formula	space group	case	method	atomic volume [Å³/atom]	expt.
SnGeSi4	Imm2	-1.5% biaxial strain in the (001) plane	LDA	21.8	-
Mn3P4O6F6	I-43m	-	PBE+U	15.2	-
Sr2PdWO6	Fm-3m	-	PET-OMat-S (machine-learned potential)	13.7	-
FeSi-type cobalt monosilicide	-	+1% equibiaxial strain in (001)	GFN1-xTB (tight binding)	11.6	-
WHfS2Se2	Pm	-	r2SCAN+D3(BJ)	21.2	-
TiTa2NbO8	Immm	-	r2SCAN	11.5	-
ordered Hg0.5Zn0.5	P4/mmm	-	PET-MAD-S 1.6 (machine-learned potential)	19.2	-
Ga4TeSe2S	P3m1	+3% biaxial strain in the (0001) plane	PBE+D3(BJ)	26.0	-
ordered Sc0.75In0.25N	R-3m	-	PBE	11.9	-
Ta4WMo3N8	C2/m	+0.75% biaxial strain in the (010) plane	PBEsol	10.3	-
antifluorite magnesium stannide	-	-	PBE+rVV10L	26.2	volume = 25.73 Å³/atom (diffraction)
YSeH	P-6m2	under uniaxial strain of -1.2% in the [11-20] direction	LDA	15.5	-